DFT results

1. HfTi₂CN₂ (No. 139): PET-OMat-S (machine-learned potential) C44 149.3 GPa
2. InSc₄YN₆ (No. 38), (001) biaxial strain, ε = +2.4%: PBEsol E_strain 9.109 meV atom⁻¹, average in-plane stress (σxx + σyy)/2 (tensile > 0) 4.389 GPa
3. Pb9TiO11 (P4): PBE+D3(BJ) directionally averaged hole effective mass (harmonic mean) 1.657 m0
4. Zr₂SrPbO₆ (No. 8): PBE E − E(Amm2) -2.62 meV atom⁻¹
5. Ba2LaTaO6 (P4/mmm): PBE formation energy per atom -2.84 eV per atom
6. RbBr (No. 221), +2% biaxial (001) strain at constant perpendicular cell length: HSE06@PBE calculated Eg (direct) 5.564 eV; vs observed: unstrained RbBr (Fm-3m): band gap 7.7 eV (single crystal)
7. BaSi (No. 63): PBEsol V/N 30.0 Å³ per atom; vs observed: volume 30.97 Å³/atom (diffraction)
8. Fe₃CrO₆ (No. 146), (0001) biaxial strain, ε = +2%: PBEsol maximum atom-resolved spin moment 3.677 Bohr magnetons
9. ordered Ge₀.₅Sn₀.₅I₂, two-dimensional (2D) nanosheet, biaxial in-plane strain ε = +0.75%: PBEsol+D3 effective mass of electrons 0.26 m0
10. SnTi₂Ba₃O₉ (No. 35), ε = +2.4% along [010], all other strain components zero: LAK calculated Eg (direct) 2.977 eV
11. Se (P3121), -0.75% biaxial strain in the (0001) plane: HSE06 calculated band gap 1.00 eV; vs observed: unstrained Se (hexagonal selenium, P3121): band gap 1.8 eV (quoted experimental value)
12. Zn₁₃Fe (No. 12): PBEsol V/N 13.7 Å³ per atom; vs observed: volume 14.66 Å³/atom (293 K, diffraction)
13. AlB₆N₆Sb (No. 42): LDA V/N 11.0 Å³ per atom
14. TiVO3 (R3c), -1% biaxial strain in the (10-10) plane: PBE maximum atom-resolved spin moment 1.796 Bohr magnetons, E_strain 2.139 meV atom⁻¹, average in-plane stress (σxx + σyy)/2 (tensile > 0) -3.075 GPa
15. MoAg6 (Fm-3m), -0.5% uniaxial strain along [111]: PBEsol electronic DOS in a window of about ±0.2 eV centered on the Fermi energy 0.503 states/eV per atom, spin polarization near EF -5.92 %, maximum atom-resolved spin moment 2.317 Bohr magnetons, E_strain 0.106 meV atom⁻¹, applied uniaxial stress (σ > 0 for tension) -0.405 GPa
16. Al2PAs (R3m): r2SCAN directionally averaged hole effective mass (harmonic mean) 0.308 m0